Computed values

compound  space group  system  observed  theory  result
NbVFe  Imma  biaxial ε_∥ = +1.2%, (010) plane  -  BLYP  density of states within about 0.2 eV of the Fermi level 1.401 states/eV per atom
SrMgPd6  P4/mmm  -  -  SOGGA  density of states within about 0.2 eV of the Fermi level 0.943 states/eV per atom
Fe₄Co₅  I4/mmm  keeping the Fe₄Pd₅ lattice  -  rVV10  density of states within about 0.2 eV of the Fermi level 0.951 states/eV per atom; spin polarisation near the Fermi level -64.92 %; largest spin moment on one atom 2.783 μB
SrMnGe  P4/nmm  uniaxially strained by +1% along [001]  unstrained SrMnGe (P4/nmm): ordered moment 3.29 μB (powder, for Mn, neutron diffraction)  OFR2  density of states within about 0.2 eV of the Fermi level 0.596 states/eV per atom; spin polarisation near the Fermi level -39.92 %; largest spin moment on one atom 2.491 μB